First-principles data

At the r2SCAN level, V2W3O12 (vanadium tungsten oxide) (#60) shows a largest spin moment on one atom of 1.565 μB.

According to PBEsol+SOC, VTiTaO6 (vanadium titanium tantalum oxide) (#102) has a largest spin moment on one atom of 1.652 μB and a largest orbital moment on one atom, in size of 0.048 μB.

At the TASK level, FeMoS4Cl (#129) shows a largest spin moment on one atom of 3.766 μB.

At the LC-ωPBE level, C8H20AsLiO4 (#15) (at 6 GPa) shows a largest spin moment on one atom of 0.767 μB.

According to r2SCAN, La2Ni2O5 (C2/c) (at 2 GPa) has a largest spin moment on one atom of 1.585 μB.

At the LDA level, BaTaIrO6 (barium tantalum iridium oxide) (#149) shows a largest spin moment on one atom of 1.027 μB.

According to HSEsol, CaMnSb2 (calcium manganese antimonide) (#129) has a largest spin moment on one atom of 4.287 μB.

According to r2SCAN, Cd3MnTe4 (cadmium manganese telluride) (#160) (spins ferromagnetic) has a largest spin moment on one atom of 4.444 μB.

At the HSE06 level, CrIBr2 (C2) (spins alternating (100) planes) shows a largest spin moment on one atom of 3.062 μB.

At the PBEsol level, MnFe3Co (I4mm) shows a largest spin moment on one atom of 2.537 μB.

According to WC, Mn3Cu3Se8 (manganese copper selenide) (#166) (spins up-up-down) has a largest spin moment on one atom of 3.042 μB and an energy relative to the parallel start of 28.80 meV per Mn atom.

According to N12-SX, Cs2FeBrF6 (#139) (spins alternating (101) planes) has a largest spin moment on one atom of 4.235 μB.

According to PBEsol, Sr2UCu2S5 (C2/m) (+2% uniaxial strain along [001]) has a largest spin moment on one atom of 1.736 μB, an energy relative to the unstrained cell of 2.168 meV/atom and a uniaxial stress, positive in tension of 1.673 GPa.

According to PBEsol, Cs2ReCl6 (Fm-3m) has a largest spin moment on one atom of 2.286 μB and a median energy of the optical transitions of 8.340 eV.

According to PBEsol, cubic CsMnCl3 (+1.5% biaxial strain in the (001) plane) has a largest spin moment on one atom of 4.325 μB, a magnetocrystalline anisotropy (positive for an easy axis) of -0.003 meV/atom, a magnetocrystalline anisotropy per volume (positive for an easy axis) of -0.017 MJ/m³, an orbital moment of the most magnetic element of 0.004 μB, an energy relative to the unstrained cell of 2.137 meV/atom and a mean in-plane stress, positive in tension of 0.967 GPa.

According to r2SCAN, KNaPuCl6 (potassium sodium plutonium chloride) (#8) (+3% biaxial strain in the (001) plane) has a largest spin moment on one atom of 4.330 μB.

According to HSE06, Sr3RuO6 (strontium ruthenium oxide) (#12) (-1.5% uniaxial strain along [100], other dimensions held) has a largest spin moment on one atom of 1.444 μB.

At the TM level, Ce3Pt4Ge2Si2 (#71) (at 6 GPa) shows a largest spin moment on one atom of 0.502 μB.

As measured, Sr2MnWO6 (P21/c) has an ordered moment of 4.54 μB (for Mn, 2.4 K, neutron powder diffraction). At the HSE06 level, Sr2MnWO6 (strontium manganese tungsten oxide) (#14) (remark: not the ground state) shows a largest spin moment on one atom of 4.403 μB.

At the HSE06 level, Ag2CoGeSe4 (#31) (spins 90° spiral) shows a largest spin moment on one atom of 2.393 μB.

At the PBEsol+SOC level, CsIrF6 (R-3m) (-0.75% uniaxial strain along [0001]) shows a largest spin moment on one atom of 0.688 μB and a largest orbital moment on one atom, in size of 0.264 μB.

At the HSE06 level, C5H10N2NiO8 (P-1) shows a largest spin moment on one atom of 1.764 μB.

According to mBEEF, HfVO4 (hafnium vanadium oxide) (#12) (+0.8% biaxial strain in the (001) plane) has a largest spin moment on one atom of 1.071 μB.

At the HSE06 level, Li3UO4 (lithium uranium oxide) (#47) shows a largest spin moment on one atom of 0.843 μB.

At the WC level, LiMnBiO (lithium manganese bismuth oxide) (#51) shows a largest spin moment on one atom of 2.575 μB.

At the BEEF-vdW level, Cs2CuMnI5Cl (#42) (spins up-up-down) shows a largest spin moment on one atom of 3.955 μB and an energy relative to the parallel start of 3.521 meV per Mn atom.

According to LDA, BaCr2O5 (barium chromium oxide) (#59) has a largest spin moment on one atom of 1.712 μB.

In experiments on Ba2NiF6 (tetragonal, I4/mmm), the ordered moment is 1.9 μB (for Ni, 4.2 K). According to MN15, Ba2NiF6 (barium nickel fluoride) (#164) has a largest spin moment on one atom of 1.754 μB.

At the HSE06 level, V2MoSe6 (vanadium molybdenum selenide) (#187) shows a largest spin moment on one atom of 1.288 μB.

At the PBEsol+D3(BJ) level, C14H8CuN6O2 (#2) (at 3 GPa) shows a largest spin moment on one atom of 0.446 μB.

According to PBEsol+U, defect chalcopyrite CoGa2S4 (spins parallel) has a largest spin moment on one atom of 2.332 μB.

At the HSE06 level, rutile VO2 (-0.75% uniaxial strain along [110]) shows a largest spin moment on one atom of 0.894 μB.